Computed values

Calculations on RnF3 (P2_1/c) (keeping the XeF3 lattice) with rVV10 (remark: doubtful) yield a hole effective mass (harmonic mean over directions) of 4.177 m0. With rev-vdW-DF2, we obtain for AlB2-type tantalum diboride a θ_D from elastic constants of 633.0 K. Experiment gives it a Debye temperature of 545 K. Calculations on Pb6IrO (P-31m) with r2SCAN+rVV10 yield a calculated band gap of 0.00 eV. Calculations on Y3Cu4Ge4 (Immm) with vdW-DF-cx yield a N(E) within ~0.4 eV of E_F of 0.244 states/eV per atom. Calculations on Nb11Cr (Cmmm) with HSE06 yield a formation energy from the elements of 0.13 eV per atom. Calculations on ScGaBr6 (Fm-3m) with SevenNet-l3i5 (machine-learned potential) (remark: without LO-TO splitting) yield a highest optical phonon frequency at Γ of 203 1/cm. With LDA, we obtain for MgRuCo2C (P4/mmm) (biaxially strained by +3% in the (001) plane) a magnetic moment per atom of 0.35 μ_B/atom. With HSE06, we obtain for Cu2ZnSiS4 (Pc) (-3% biaxial strain in the (001) plane) a calculated minimum direct energy gap of 3.130 eV, a strain energy per atom of 15.61 meV/atom and an avg. in-plane stress (+ = tension) of -4.189 GPa. In experiments on unstrained Cu2ZnSiS4 (wurtz-stannite, Pmn21), the smallest direct gap is 3.48 eV (single crystal, E parallel to c, extrapolated to 0 K, piezoreflectance). Calculations on SiN2 (Pa-3) with GFN1-xTB (tight binding) yield a hole effective mass (harmonic mean over directions) of 1.215 m0. Calculations on antifluorite dimagnesium germanide (Fm-3m) (biaxially strained by +1% in the (111) plane) with MN12-SX yield a calculated minimum direct energy gap of 1.010 eV. Experimentally, unstrained Mg2Ge (Fm-3m) has a smallest direct gap of 1.64 eV. With HSE06, we obtain for brannerite-type ZnV2O6 (C2/m) a calculated band gap of 3.63 eV. In the lab, it shows a band gap of 2.09 eV (powder, diffuse reflectance). With r2SCAN+D4, we obtain for MgZnSiAl2 (I4mm) (uniaxially strained by +2% along [110]) a volume of 17.5 A^3/atom.